First-principles data

In4GaAl2As7 in No. 160, neutral As antisite on the In site (site 2 of 4), simulation box of 42 atoms; HSE06; calculated largest energy gap near the Fermi level 0.465 eV; calculated energy gap between occupied and unoccupied states 0.465 eV; M_tot per cell 0.000 Bohr magnetons; largest atomic spin magnetic moment 0.000 Bohr magnetons
In3AlO6 in No. 187, neutral O vacancy (next to 4 In), relative to the pure elements, supercell of 30 atoms; PBEsol; formation energy 3.5 eV
Nb2CrFe3 in No. 166, neutral Cr antisite on the Nb site, simulation box of 24 atoms; r²SCAN (remark: doubtful); average DOS within approximately ±0.4 eV of the Fermi level 0.988 states/eV per atom; spin polarization near the Fermi level -0.12 %; M_tot per cell 22.66 Bohr magnetons; largest atomic spin magnetic moment 2.876 Bohr magnetons
LaCr2Ge2C in No. 123; PBEsol; cell volume per atom 15 Å3/atom
MgPd3Cu2 in No. 164, (10-10) face, d_slab = 3.7 Å; HSE06 (remark: doubtful: it includes the strain energy of another functional's geometry); surface formation energy 1.6 J m-2
MgPd2Zn in No. 123, (110) face, d_slab = 6.2 Å; vdW-DF3-opt1 (remark: doubtful); average DOS within approximately ±0.2 eV of the Fermi level 0.387 states/eV per atom
Hf3TiS4Se4 in No. 6; r²SCAN+D3(BJ); calculated VBM–CBM gap 0.5 eV
La2Pt4SnSi3 in No. 21, Ga on the Si site (5-fold site), 1-in-9 replacement; r²SCAN+rVV10; energy of substitution 0.1 eV
Sc4CBiPb in No. 63; HSE06; cell volume per atom 22 Å3/atom
Ba2ThS6 in No. 137, (100) face, d_slab = 8.2 Å; HISS; E_vac − E_CBM 3.0 eV
Ti4RhAg in No. 123, (110) face, d_slab = 6.4 Å; HISS; calculated VBM–CBM gap 0.0 eV
K2Pt in Fm-3m, (311) surface, 11.3 Å film; HSE06; E_vac − E_CBM 2.0 eV
SnPt3S2Se6, neutral Se vacancy (site 2 of 6) in a sheet, relative to the pure elements, supercell of 36 atoms; LDA (remark: doubtful: it includes the strain energy of another functional's geometry); formation energy 2.1 eV
Ni8Au in No. 139, Pd on the Ni site (next to 2 Au and 10 Ni), 6.25% Pd-doped; r²SCAN; average DOS within approximately ±0.4 eV of the Fermi level 1.077 states/eV per atom; spin polarization near the Fermi level -72.98 %; M_tot per cell 11.6 Bohr magnetons; largest atomic spin magnetic moment 0.837 Bohr magnetons
SrIrZn2 in P63/mmc, (10-10) surface, 11.2 Å film; PBEsol; surface formation energy 1.1 J m-2
3R-silver indium oxide, Re on the In site, 1-in-7 replacement; r²SCAN (remark: doubtful: the moment doesn't fit the electron count, so bands are partly filled on this k-mesh); calculated largest energy gap near the Fermi level 0.453 eV; calculated energy gap between occupied and unoccupied states 0.000 eV [experiment: undoped AgInO2 (R-3m): optical gap 1.9 eV (optical onset)]
Bi2Ge3O9 in P63/m, Sc substituting for Bi, 1 in 4; r²SCAN; energy of substitution -5.0 eV
Ag2B2SSe3 in No. 5, (100) face, d_slab = 13.5 Å; HSE06; calculated VBM–CBM gap 2.7 eV
MnFeAl2 in No. 119; PBEsol+SOC; average DOS within approximately ±0.2 eV of the Fermi level 0.742 states/eV per atom; largest atomic spin magnetic moment 2.477 Bohr magnetons; highest atom-resolved orbital moment m_L in absolute value 0.061 Bohr magnetons
MgPtIn, (110) film, around 11 angstroms thick, outermost indium swapped out for gallium; r²SCAN; average DOS within approximately ±0.2 eV of the Fermi level 0.462 states/eV per atom
KTaO3 in C2/c, (010) surface, 10.6 Å film; PBEsol; E_vac − E_CBM 2.7 eV
zinc(II) oxide in No. 61, (100) face, d_slab = 8.2 Å; PBEsol; E_vac − E_CBM 4.4 eV [experiment: ZnO (P63mc): electron affinity 4.5 eV]
Hf2Nb2S7Te in No. 8, As on the S site (site 2 of 7), 1-in-14 replacement; HSE06+D3(BJ) (remark: doubtful: it includes the strain energy of another functional's geometry); energy of substitution 1.8 eV
Nb10Se3O in Amm2; r²SCAN+D3(BJ); average DOS within approximately ±0.4 eV of the Fermi level 0.672 states/eV per atom